Computed values

tetragonal yttrium orthotantalate (I41/a, no. 88); r2SCAN; formation enthalpy: -3.55 eV atom⁻¹; vs observed: YTaO4 (M' monoclinic, P2/c): formation enthalpy = -2067 kJ/mol (powder, 298 K, oxide melt solution calorimetry with literature oxide enthalpies)
CsRbAl2Ti2O8 (P-4, no. 81); r2SCAN; formation enthalpy: -3.05 eV atom⁻¹
Na2Li2Ag2S3 (Cmcm, no. 63); PBE; formation enthalpy: -0.86 eV atom⁻¹
Mn2Fe2GeN5 (C2); r2SCAN; formation enthalpy: -0.30 eV atom⁻¹